Computed values

We ran HSE06 with independent particles on monoclinic Pt2GaSbS2 (space group P21, monoclinic) (wavelength: 248) and found that its α_HSE06(248 nm) is 115.14 per μm and its ε_∞ (HSE06-IPA) is 14.90. When rhombohedral MgHfS3 (space group R-3, rhombohedral) (wavelength: 248) is calculated with HSE06 with independent particles, the α_HSE06(248 nm) is 60.92 per μm, the ε_∞ (HSE06-IPA) is 6.40 and the Abbe number from the HSE06 band structure is 9.5. When cubic BaTiO3 (wavelength: 248) is calculated with HSE06 with independent particles, the α_HSE06(248 nm) is 35.20 per μm, the ε_∞ (HSE06-IPA) is 4.99 and the Abbe number from the HSE06 band structure is 18.0. Measurements on BaTiO3 (tetragonal perovskite, P4mm) find an electronic permittivity of 5.3 (single crystal, ellipsometry). When hexagonal Ca2CuZn2P3 (space group P63/mmc, hexagonal) (wavelength: 248) is calculated with HSE06 with independent particles, the α_HSE06(248 nm) is 114.77 per μm and the ε_∞ (HSE06-IPA) is 8.95. When trigonal Pb4CuSe4I (space group P3m1, trigonal) (wavelength: 248) is calculated with HSE06 with independent particles, the α_HSE06(248 nm) is 129.62 per μm and the ε_∞ (HSE06-IPA) is 12.71. When rhombohedral RbPd2Te3 (space group R-3m, rhombohedral) (wavelength: 248) is calculated with HSE06 with independent particles, the α_HSE06(248 nm) is 44.69 per μm and the ε_∞ (HSE06-IPA) is 12.88.